Calculations on moganite (SiO2) (space group C2/c, monoclinic) (-1.5% strain applied along the [100] axis) with LDA yield a theoretical lowest direct bandgap of 6.038 eV. When unstrained SiO2 (P42/mnm) is measured, the optical gap is 8.75 eV (single crystal, 290 K, optical absorption threshold).